With SevenNet-0 (machine-learned potential), we obtain for TaSiC2 (space group P3m1) a polycrystalline shear modulus in the Voigt-Reuss-Hill approximation of 67.95 GPa, a Hill-averaged Young's modulus of 183.3 GPa, a single-crystal elastic constant C11 of 314.4 GPa, a single-crystal elastic constant C12 of 151.2 GPa, a single-crystal elastic constant C13 of 154.4 GPa and a single-crystal elastic constant C33 of 276.4 GPa. With GGA-PBEsol, we obtain for cubic SrTiO3 (space group Pm-3m) a polycrystalline shear modulus in the Voigt-Reuss-Hill approximation of 117.4 GPa, a Hill-averaged Young's modulus of 290.6 GPa, a single-crystal elastic constant C11 of 348.5 GPa, a single-crystal elastic constant C12 of 103.2 GPa and a single-crystal elastic constant C44 of 114.0 GPa. When it is measured, the shear modulus is 115 GPa, the Young's modulus is 285 GPa, the C11 is 322 GPa (cubic perovskite, resonant ultrasound spectroscopy), the C12 is 104 GPa (cubic perovskite, resonant ultrasound spectroscopy) and the C44 is 124 GPa (cubic perovskite, 298 K). Calculations on Pt2CuAl (space group I-4m2, #119) with PET-MAD-S 1.6 (machine-learned potential) yield a polycrystalline shear modulus in the Voigt-Reuss-Hill approximation of 47.17 GPa, a Hill-averaged Young's modulus of 130.6 GPa, a single-crystal elastic constant C11 of 230.6 GPa, a single-crystal elastic constant C12 of 184.6 GPa, a single-crystal elastic constant C13 of 151.8 GPa and a single-crystal elastic constant C33 of 261.2 GPa. With MACE-MPA-0 (machine-learned potential), we obtain for ordered In0.5Al1.5O3 (space group R32, #155) (R3 ordering, 38% unlike pairs) a polycrystalline shear modulus in the Voigt-Reuss-Hill approximation of 107.7 GPa, a Hill-averaged Young's modulus of 275.5 GPa, a maximum phonon frequency at Γ (simulation cell) of 735.5 cm-1, an energy relative to the R3 ordering with 50% unlike pairs of 2.687 meV/atom, a Hill-averaged Poisson ratio of 0.279 and a polycrystalline P-wave velocity of 8.412 km s⁻¹.